Measurements on BN (hexagonal (h-BN), P63/mmc) find a band gap of 5.8 eV (reflection). When wurtzite BN is calculated with PBE+D3(BJ)-ATM, the theoretical VBM–CBM gap is 5.2 eV.

We ran r2SCAN+rVV10 on Pb2Bi2Se5 (P-3m1) (remark: without LO-TO splitting) and found that its highest phonon wavenumber at q = 0 (without LO–TO splitting) is 174 cm⁻¹.

We ran GLLB-SC on Zn2SeTe (P3m1) (biaxial ε∥ = +2%, (10-10) plane) and found that its conduction-band effective mass is 0.10 m₀.

When TaNiSi2 (Pmm2) is calculated with SCAN (remark: doubtful: it includes the strain energy of another functional's geometry), the formation enthalpy is -0.3 eV per atom.

We ran GW (G0W0@PBEsol) on PbSi3C4 (P3m1) and found that its theoretical VBM–CBM gap is 0.9 eV.

When ZnSiN2 (P-6m2) is calculated with PBE+D3(BJ), the lowest optical phonon frequency at Γ (imaginary shown as negative) is -221.8 cm⁻¹.

When 4H-Ge (strained +1.12% in shear between [1-100] and [0001]) is calculated with GFN1-xTB (tight binding), the total energy per atom referenced to zero strain is 0.259 meV per atom and the shear stress τ is 0.307 GPa.

When Zn3S2Se (P3m1) (at 4 GPa) is calculated with vdW-DF2, the volume per atom is 22 Å3/atom.

Experimentally, IrSi (Pnma) has a volume of 13.99 Å³/atom (diffraction). When IrSi (P213) is calculated with DFT (PBE), the volume per atom is 14 Å3/atom.

We ran DFT (PBE) on LiAgNb2O6 (R3) (biaxial ε∥ = +2.4%, (0001) plane) (remark: doubtful) and found that its conduction-band effective mass is 2.05 m₀.

We ran r2SCAN+D3(BJ) on MgSn5O6 (P4mm) (under biaxial strain of +1.5% in the (001) plane, other dimensions fixed) and found that its conduction-band effective mass is 0.39 m₀.

We ran DFT (PBE) on Ti4CN3 (P4/mmm) and found that its volume per atom is 10 Å3/atom.

When MoN (F-43m) is calculated with optB88-vdW (remark: doubtful: it includes the strain energy of another functional's geometry), the E − E(P63mc) is 368.5 meV per atom.

As measured, Ni (Fm-3m) has a density of 8.9 g/cm³ (fibre). When Ni (Fd-3m) is calculated with DFT (PBE), the mass density is 8.492 g/cm3, the average nearest-neighbor distance is 2.433 Å, the unit-cell parameter a is 6.506 Å and the avg. 1NN shell distance (Ni site) is 2.544 Å.

When Sn3Si3P8 (P-6) (under 2 GPa pressure) is calculated with DFT (PBEsol), the volume change is -3.427 %.

When Mo4S3Se5 (Pm) (+1% uniaxial strain along [100]) is calculated with GFN1-xTB (tight binding) (remark: doubtful: it relaxed to a cell whose proportions differ from the given one's by over 8%), the conduction-band effective mass is 0.88 m₀.

In the lab, unstrained Mn2Sb (P4/nmm) shows a volume of 18.17 Å³/atom (diffraction). When tetragonal Mn2Sb (under uniaxial strain of +3% in the [001] direction) is calculated with PET-OMat-S (machine-learned potential), the volume per atom is 17 Å3/atom.

Experiment gives unstrained AgAl (R-3m) a volume of 17.18 Å³/atom (diffraction). When AgAl (P-6m2) (biaxial ε∥ = -1%, (0001) plane) is calculated with EAM (force field) (remark: doubtful: it relaxed to a cell whose proportions differ from the given one's by over 8%), the volume per atom is 17 Å3/atom.

When Fe2GaAl (P4/mmm) is calculated with DFT (PBE) (remark: without LO-TO splitting), the highest phonon wavenumber at q = 0 (without LO–TO splitting) is 313 cm⁻¹.

We ran DFT (PBE) on Ba2ZrHfO6 (P4/mmm) and found that its formation enthalpy is -3.3 eV per atom.

We ran r2SCAN meta-GGA on Si2GeSn (P3m1) and found that its average DOS within approximately ±0.2 eV of the Fermi level is 0.191 states/eV per atom.

We ran LAK on YSc2InN4 (P1) (remark: doubtful: it includes the strain energy of another functional's geometry) and found that its formation enthalpy is -1.5 eV per atom.

When NbTiO4 (P4/mmm) (under uniaxial strain of -0.8% in the [001] direction) is calculated with DFT (PBEsol), the unit-cell parameter a is 3.450 Å, the lattice constant c is 4.831 Å, the mass density is 5.913 g/cm3, the average nearest-neighbor distance is 2.104 Å, the minimum first-shell coordination distance d_min of Nb is 2.108 Å and the longest Nb bond length in the first coordination shell is 2.108 Å.

We ran DFT (PBEsol) on Ga4C (P-43m) (under 8 GPa pressure) and found that its average DOS within approximately ±0.2 eV of the Fermi level is 0.308 states/eV per atom.

When Li2TaNbO6 (R3) (+2.4% biaxial strain in the (0001) plane) is calculated with LAK, the volume per atom is 11 Å3/atom.

We ran GLLB-SC on PbSnO2 (P4mm) (+2% uniaxial strain along [001], other dimensions held) and found that its directional harmonic mean hole mass ⟨1/mh*⟩⁻¹ is 1.882 m₀.

When Mo2SiGe3 (Pm) (under 10 GPa pressure) is calculated with CHGNet 0.3.0 (machine-learned potential), the volume per atom is 15 Å3/atom.

We ran DFT (PBE) on PtAuIn4 (R-3m) (+1.5% biaxial strain in the (0001) plane) and found that its volume per atom is 24 Å3/atom.

When AlB3As4 (P-6m2) is calculated with DFT-LDA, the theoretical VBM–CBM gap is 0.4 eV.

When Mn2Fe2PtNi3 (Amm2) (+0.5% uniaxial strain along [100]) is calculated with PET-OMat-S (machine-learned potential), the volume per atom is 12 Å3/atom.

When SbBN2 (R3m) is calculated with r2SCAN meta-GGA, the volume per atom is 11 Å3/atom.

Experimentally, unstrained RuS2 (Pa-3) has a band gap of 1.3 eV (indirect). We ran DFT-LDA on pyrite-type RuS2 (Pa-3) (biaxial ε∥ = +0.75%, (001) plane) and found that its theoretical VBM–CBM gap is 0.7 eV.